DFT results

Formula & Symmetry & Theory & Atomic volume [Å³/atom] & measured \\
\hline
Rb$_{3}$PmHo$_{2}$Se$_{6}$ & C2/m & r2SCAN+rVV10 & 30.4 & - \\
V$_{4}$GeC$_{2}$Sb & P$\bar{6}$m2 & r2SCAN meta-GGA & 12.7 & - \\
Ca$_{3}$LaIr$_{8}$ & P3m1 & r2SCAN meta-GGA & 18.1 & - \\
C6H5FN2O4 & Pc & r2SCAN+rVV10 & 10.7 & volume = 10.93 Å³/atom (298 K, diffraction) \\
Sr$_{2}$MgAl$_{7}$ & P$\bar{4}$m2 & r2SCAN meta-GGA & 22.9 & - \\
TiRuZn & I4mm & r2SCAN meta-GGA & 14.3 & - \\
BaSrS$_{2}$ & R3m & r2SCAN+rVV10 & 29.7 & - \\
La2CeTbN4 & P2/m & r2SCAN meta-GGA & 16.8 & - \\
NaBaPaO4 & Imma & r2SCAN meta-GGA & 18.4 & - \\
SrCoB & P4/nmm & r2SCAN+rVV10 & 19.2 & - \\
MgV$_{8}$O$_{20}$ & Pm & r2SCAN+U+rVV10 & 12.1 & - \\
Ti3Mn8Ga & Cm & r2SCAN meta-GGA & 14.1 & - \\
K$_{4}$Y$_{3}$NpSe$_{8}$ & R$\bar{3}$m & r2SCAN+rVV10 & 29.0 & - \\
Sc$_{2}$HfCo$_{5}$B$_{2}$ & P4/mbm & r2SCAN meta-GGA & 12.0 & - \\
Ti$_{6}$IrTe$_{2}$ & P$\bar{6}$2m & r2SCAN meta-GGA & 17.9 & - \\
CuTaS$_{2}$ & P6$_{3}$mc & r2SCAN meta-GGA & 16.2 & - \\
Ir2AuZn3 & Cmmm & r2SCAN meta-GGA & 14.1 & - \\
tricalcium tellurate (Ca$_{3}$TeO$_{6}$) & R$\bar{3}$ & r2SCAN meta-GGA & 13.3 & - \\
CaAgGe$_{2}$O$_{6}$ & C2/c & r2SCAN meta-GGA & 13.7 & - \\
ScNbB$_{3}$ & Cmcm & r2SCAN meta-GGA & 10.5 & - \\
Ni$_{4}$RhPt$_{7}$ & P$\bar{1}$ & r2SCAN meta-GGA & 13.9 & - \\
ZrFeAl & Imma & r2SCAN meta-GGA & 16.2 & - \\
Sc6AlSb2 & P-62m & r2SCAN meta-GGA & 23.3 & - \\
CaGa$_{2}$SnO$_{6}$ & R3 & r2SCAN meta-GGA & 11.2 & - \\
Y$_{8}$RuPd$_{2}$ & C2/m & r2SCAN meta-GGA & 26.1 & - \\
BaYb$_{2}$Si$_{3}$O$_{10}$ & P2$_{1}$/m & r2SCAN meta-GGA & 13.3 & volume = 13.26 Å³/atom (diffraction) \\
Y$_{4}$PtTeSe$_{2}$ & P2/m & r2SCAN+rVV10 & 25.5 & - \\
Co$_{6}$Sn$_{4}$B & P6$_{3}$/mmc & r2SCAN meta-GGA & 14.4 & - \\
La6Sb2Te3S & C2/m & r2SCAN+rVV10 & 32.7 & - \\
La2Si3 & Cmcm & r2SCAN meta-GGA & 23.3 & - \\
Rb$_{2}$CaVCl$_{6}$ & Fm$\bar{3}$m & r2SCAN+U+rVV10 & 27.1 & - \\
Mn(H2PO4)2·2H2O & P21/c & r2SCAN+U+rVV10 & 9.1 & - \\